DFT results

Task: estimate the DFT-PBEsol result for tetragonal perovskite monostrontium ruthenate (I4/mcm) (+2.4% [100] uniaxial strain).
Answer: magnetization M 0.31 Bohr magnetons per atom
As measured, unstrained SrRuO3 (orthorhombic perovskite, Pnma) has a saturation moment per atom of 0.32 μB (single crystal, magnetization).

Q: What does DFT-PBEsol give for tetragonal RbFe2Bi2 (I4/mmm) (ferromagnetic order)?
A: The D(E) averaged from about 0.4 eV below to about 0.4 eV above EF is 0.525 states/eV per atom, the near-EF spin polarization is 0.85 % and the largest on-site spin moment is 2.252 μB.

Task: estimate the DFT-PBE result for monoclinic ordered Sc0.8In0.2N (C2/m).
Answer: CBM effective mass 0.41 m_e

Task: estimate the LAK result for cubic titanium orthosilicate (F-43m).
Answer: volume 20.7 A^3/atom

Task: estimate the DFT-r2SCAN result for a sheet of HfSSe (-1% biaxial strain in its plane).
Answer: ionization potential 6.06 eV

Q: What does DFT-PBEsol give for InBi (Immm) (+1% uniaxial strain along [100])?
A: The d_max from In to its first coordination shell is 3.302 Å and the mean ε_trans is -0.226 %.

Q: What does PET-OMat-S (machine-learned potential) give for monoclinic Pt2Al9 (P2_1/c)?
A: The frequency of the lowest Γ-point optical mode (negative values denote imaginary frequencies) is -26.96 1/cm.

Task: estimate the MACE-MPA-0 (machine-learned potential) result for Zn3SSe2 (Cmc21) (-4.5% biaxial strain in the (100) plane, other dimensions held).
Answer: energy difference ΔE with respect to the unstrained lattice 45.62 meV atom⁻¹ and average in-plane stress (σxx + σyy)/2 (tensile > 0) -7.827 GPa

Q: What does MACE-MPA-0 (machine-learned potential) give for tetragonal HfSnO4 (P-4m2)?
A: The frequency of the lowest Γ-point optical mode (negative values denote imaginary frequencies) is -52.58 1/cm.

Task: estimate the DFT-PBE result for IrNiSi2 (Pmm2).
Answer: D(E) averaged from about 0.2 eV below to about 0.2 eV above EF 0.296 states/eV per atom and average electron speed at the Fermi level 5.311 10⁵ m/s

Q: What does PBE+rVV10L give for trigonal Pb6SeS2Te3 (P31m)?
A: The direction-averaged hole mass mh (harmonic mean) is 0.518 m_e.

Q: What does DFT (LDA) give for trigonal In2HfTaSi2 (P-3m1)?
A: The D(E) averaged from about 0.2 eV below to about 0.2 eV above EF is 0.505 states/eV per atom.